Calculated properties

Al5CuNi2 [R3m] by HSE03 -> calculated electronic band gap 0.00 eV
lead borophosphate (PbBPO5) [P3221] by MACE-MPA-0 (machine-learned potential) -> mean atomic volume 12.4 Å^3/atom; vs expt.: volume = 11.55 Å³/atom (diffraction)